Compound & Symmetry & System & experiment & Functional & Remark & Result \\
\hline
arsenopyrite-type FeAsTe(0 1 0) surface & - & nonmagnetic calculation & - & r2SCAN+rVV10 & - & surface energy per unit area 1.32 J/m2 \\
YbHg2(10-11) surface & P6/mmm, hexagonal & - & - & r2SCAN & - & work function φ 3.52 eV \\
K2CeAg2S4 & C2/m, monoclinic & - & - & r2SCAN+rVV10 & - & E_form -1.30 eV/atom \\
half-Heusler NbRuSb & F-43m & (331) surface & - & r2SCAN & may be polar & surface energy per unit area 2.12 J/m2 \\
ZnSnF6 & R-3, rhombohedral & - & volume = 13.55 Å³/atom (diffraction) & r2SCAN & - & atomic volume 13.3 Å³/atom \\
Ba2GeSe2S2 & Ama2, orthorhombic & - & - & r2SCAN+rVV10 & - & calculated band gap 2.59 eV \\
ScSn3 & Pm-3m, cubic & - & - & r2SCAN & - & imaginary part of the interband dielectric function averaged over 800–2500 nm 50.8; average C_abs/V of a small sphere in water (λ = 700–1350 nm) 2.6 μm² per μm³; average C_abs/V of a small sphere in water (λ = 400–700 nm) 10.2 μm² per μm³ \\
SnTe(1 0 0) surface & Pnma, orthorhombic & - & - & r2SCAN+rVV10 & - & surface energy per unit area 0.25 J/m2 \\
MgFeCrO4 & P4122 & - & - & r2SCAN+U with the gap of HSE06, with independent particles & - & film extinction coefficient at 365 nm 0.08; optical constant n of the film at a wavelength of 365 nm 2.51 \\
Cs3Au7 & Cmmm, orthorhombic & - & - & r2SCAN & - & net magnetic moment μ 0.00 μB per atom \\
ScTi3N4 & Cmmm & - & - & r2SCAN & - & E_form -2.00 eV/atom \\
Sr3ZnO & Pm-3m, cubic & - & - & r2SCAN & - & net magnetic moment μ 0.00 μB per atom \\